First-principles data

tetragonal TiSrO3, +1% uniaxial strain along [100]
functional: r2SCAN+D3(BJ)
⟨ε∞⟩: 5.654
direction-averaged n(0): 2.378
lab value: unstrained TiSrO3 (Pm-3m): refractive index = 2.4254 (at 560 nm, 293 K); unstrained TiSrO3 (perovskite, Pm-3m): electronic permittivity = 5.2

Pt2Mo (Immm)
functional: PBEsol+DMFT
highest long-lived on-site d-electron moment in the paramagnetic (PM) phase: 0.135 μ_B
max. instantaneous d moment: 1.787 μ_B
mass enhancement m*/m: 1.082